Measurements on NbP (I41md) find a highest zone-centre phonon of 391 cm⁻¹ (single crystal, Raman at room temperature). Calculations on NbP [#109] with PET-OMAD-S (machine-learned potential) (remark: without LO-TO splitting) yield a top zone-centre optical mode of 373 cm⁻¹.
With GFN1-xTB (tight binding), we obtain for WZrS₃Se [#156] (remark: doubtful: it relaxed to a cell whose proportions differ from the given one's by over 8%; without LO-TO splitting) a top zone-centre optical mode of 394 cm⁻¹.
When CdS (F-43m) is measured, the highest zone-centre phonon is 246 cm⁻¹ (film, 4.1 nm, 100 K, in situ resonant Raman). Calculations on wurtzite CdS [#186] (+4.5% [0001]/[11̄00] shear strain) with Stillinger-Weber (force field) (remark: without LO-TO splitting) yield a top zone-centre optical mode of 386 cm⁻¹.
With DFT-PBEsol, we obtain for NaLiTaNbO₆ [#146] (remark: without LO-TO splitting) a top zone-centre optical mode of 907 cm⁻¹.